| Formula | Space group | Functional | Static dielectric constant | experimental value |
|---|---|---|---|---|
| alpha-BeH<sub>2</sub> | Ibam | r2SCAN | 4 | - |
| orthorhombic BeZnTe<sub>2</sub> | Pmc2<sub>1</sub> | r2SCAN and r2SCAN+rVV10 | 9 | - |
| orthorhombic CoCs<sub>2</sub>Se<sub>2</sub> | Ibam | r2SCAN+rVV10 and HSE06 | 7 | - |
| monoclinic BaS<sub>2</sub>C<sub>2</sub>N<sub>2</sub> | C2/c | r2SCAN | 7 | - |
| Ba2AsF7 | C2/c | r2SCAN | 13 | - |
| rhombohedral AlGaF<sub>6</sub> | R-3 | r2SCAN | 5 | - |
| triclinic MgCrO<sub>4</sub>·5H<sub>2</sub>O | P-1 | r2SCAN and r2SCAN+rVV10 | 6 | - |
| triclinic Ga<sub>7</sub>InO<sub>12</sub> | P-1 | r2SCAN | 11 | - |
| rhombohedral TiNbP<sub>3</sub>O<sub>12</sub> | R3c | r2SCAN | 13 | - |
| T′-Nd2CuO4 | - | r2SCAN and HSE06 | 16 | static permittivity 19.3 (single crystal, in the basal plane, 300 K, infrared reflectance) |
| triclinic Y<sub>2</sub>Se<sub>3</sub>O<sub>9</sub> | P-1 | r2SCAN | 9 | - |
| doubly ordered perovskite WNiYNaO<sub>6</sub> | - | r2SCAN+U and HSE06 | 16 | - |